Task: estimate the GGA-PBEsol result for Mo2TiCN2 (P-6m2, hexagonal).
Answer: room-temperature resistivity 27 micro-ohm cm

Task: estimate the LDA result for B2 RuGa (Pm-3m).
Answer: formation energy per atom -0.3 eV per atom
Measurements on RuGa (Pm-3m) find a formation enthalpy of -70.8 kJ/mol (powder, high-temperature direct synthesis calorimetry).